compound  space group  system  method  remark  result  expt.
Hg2AsCl2  C2/m, No. 12  -  HSE06 hybrid DFT  -  calculated min. direct gap 2.53 eV  -
iron thallium phosphide Fe2TlP2  I4/mmm, No. 139  -  r2SCAN meta-GGA  -  highest magnetic moment on any atom 2.38 Bohr magnetons; saturation magnetisation μ_0M_s 0.00 T; magnitude of the spin polarisation of the Fermi-level density of states 0.0 %; energy of the lowest non-ferromagnetic order relative to the ferromagnetic state -181.1 meV per magnetic atom  -
beta-MgCl2  P-3m1, No. 164  -  r2SCAN meta-GGA  -  ε_elec from r2SCAN 2.76  -
KVO2(OH)2  Fdd2, No. 43  -  B3LYP  -  magnetization M 0.0 μ_B/atom  -
MgCdSiSe4  I-4, No. 82  -  DD-RSH-CAM with spin-orbit coupling  -  calculated DD-RSH-CAM minimum direct gap minus fundamental gap 0.02 eV  -
LaRuB2  Pnma  -  GGA-PBE  -  volumetric mass density 7.91 g/cm³; energy above the convex hull of competing phases 108 meV per atom; E_coh 6.27 eV per atom; DOS at the Fermi level 0.71 per eV per atom  -
(0001) PbCu2SiS4 surface  P3_121, No. 152  against: CdTe  r2SCAN+rVV10  -  semilocal IP 4.66 eV; electron affinity (semilocal DFT) 3.13 eV  -
Ge: germanium with 2 C and 1 P added, and 4 Ge removed, in charge state +1, structure 2f3612  -  -  Ours   (PBEsol)  -  net change in energy since the start 0.68 eV  -
Ca2H2S3  R-3m  -  GGA-PBEsol  -  ΔE_f -1.3 eV per atom  -
H/Ge4/CN under 1.5% compressive strain at an electron density of 1.9×10¹³ cm⁻²  -  -  Quantum ESPRESSO (PBE, charged gate)  -  electric-field-induced change in E_g -58 meV; capacitance-equivalent thickness t_CET 1.63 nm  -
radium nickel silicide RaNiSi  Pnma, No. 62  -  r2SCAN meta-GGA  -  ΔE_f -0.4 eV per atom  -
osmium platinum silicide OsPtSi  Pnma, No. 62  (212) surface plane  r2SCAN meta-GGA  -  work function Φ 5.1 eV  -
barium rhodium iridium antimonide BaRhIrSb2  I-4m2, No. 119  -  r2SCAN+rVV10  -  volume 24 A^3/atom  -
Lu-Ni-Sn compound LuNi4Sn  F-43m, No. 216  -  r2SCAN meta-GGA  -  ΔE_f -0.4 eV per atom  -
H2Si2O3  P321  -  r2SCAN+rVV10  -  E_ST(h⁺) 1.02 eV; ε_STH − ε_VBM 3.45 eV  -
Pt(111) at +1.6% strain  -  -  VASP (RPBE)  -  d-band center relative to the Fermi level -1.94 eV; minimum energy change for swapping with a second-layer atom 0.00 eV; η(ORR) 0.691 V  -
ThIF3  Pnma  -  r2SCAN+rVV10  -  volume 18 A^3/atom  -
PdAl  P213  (100) surface  RPBE  -  adsorption energy of atomic hydrogen at the GGA-RPBE level 0.12 eV; energy of adsorption of CO (GGA-RPBE) -0.76 eV; H adsorption energy minus CO adsorption energy (RPBE) 0.87 eV  -
EuRu2Ga2B  P4/mmm  -  r2SCAN meta-GGA  -  ΔE_f -0.6 eV per atom  -
atom of mercury dislodged from its site in a GaP lattice held at −2.5% strain  -  -  GGA-PBEsol  -  Frenkel-pair formation energy E_FP 4.81 eV; volume change due to lattice relaxation around the pair -7.93 Å3  -
Cd3SiO5  P4/nmm, No. 129  -  r2SCAN+rVV10  -  volume 13 A^3/atom  -
SnP2O7  P6_3/m, No. 176  -  r2SCAN meta-GGA  -  volume 14 A^3/atom  SnP2O7 (Pa-3): volume = 14.04 Å³/atom (diffraction)
TlF  Pbcm  (100) surface  r2SCAN+rVV10  -  E_vac − E_VBM 5.9 eV  -
(331) fluorite-type PtIn2 surface  -  -  GGA-PBE  -  specific surface energy 0.8 J/m^2  -
yttrium nickel boride Y3Ni7B2  R-3m, No. 166  -  r2SCAN meta-GGA  -  volumetric mass density 7.37 g/cm³; energy above the convex hull of competing phases 9 meV per atom; E_coh 5.24 eV per atom; DOS at the Fermi level 0.59 per eV per atom  -
lithium samarium sulfide LiSmS2  R-3m, No. 166  -  HSE06 hybrid DFT  4f levels left out  calculated min. direct gap 3.59 eV  -
gold aluminum sulfide AuAlS2  I-42d, No. 122  -  r2SCAN meta-GGA  -  volumetric mass density 5.74 g/cm³; energy above the convex hull of competing phases 146 meV per atom; E_coh 3.94 eV per atom  -
Rb5TeCl3  P4/nmm, No. 129  -  r2SCAN+rVV10  -  magnetization M 0.0 μ_B/atom  -
20 µm of 2H-AlGaN2, doped to 2.2e16 cm⁻³  -  -  GGA-PBEsol  -  energy of formation from the binary constituents 7.9 meV per atom  -
GeI2  R-3, No. 148  -  r2SCAN+D4  -  calculated bandgap 1.6 eV  GeI2 (P-3m1): band gap = 2.59 eV (optical measurement)
Ni(aminopyrazine)[Pd(CN)4]  -  -  r2SCAN-D4  -  host–guest binding energy for SO2 66.8 kJ mol⁻¹; density (calc.) 1.62 g/cm³; D_f 4.0 Å; porosity φ 48.2 %  -
La-Ni-Cd compound LaNi4Cd  Cmmm, No. 65  -  r2SCAN meta-GGA  -  ΔE_f -0.2 eV per atom  -